DFT results

* TiO2(B): MS2 calculated band gap 3.1 eV; vs experiment: band gap = 3.0 eV (TiO2 (B), n-type)
* TlRbTe [No. 62]: PBEsol calculated band gap 1.1 eV
* Ba3WSe6 [Fm-3m]: PBEsol calculated band gap 0.0 eV
* Mo2WTaSe8 [No. 25]: PW91 calculated band gap 0.0 eV
* cubic perovskite AlLaO3: HSE06 calculated band gap 4.9 eV; vs experiment: AlLaO3 (perovskite, R-3c): band gap = 5.6 eV
* Sn3TiS8 [No. 166], +1.5% biaxial strain in the (0001) plane: GLLB-SC calculated band gap 1.3 eV
* Co7Mo3Ta3 [No. 160]: r²SCAN calculated band gap 0.0 eV
* GeBiSbS4 [I-4m2], at 6 GPa: mBJ calculated band gap 0.0 eV
* Ga5PAs3Sb [No. 160], on the lattice of In5PAs3Sb: PBEsol calculated band gap 0.0 eV
* Sn5O6 [No. 14]: MS2 calculated band gap 1.7 eV
* orthorhombic FeS2: HSE03 calculated band gap 1.8 eV
* MnBr2 [No. 12], at 1.5 GPa: HSE06 calculated band gap 4.2 eV; vs experiment: MnBr2 (P-3m1): band gap = 5.1 eV (film, 2 layers, 1.7 K, scanning tunnelling spectroscopy)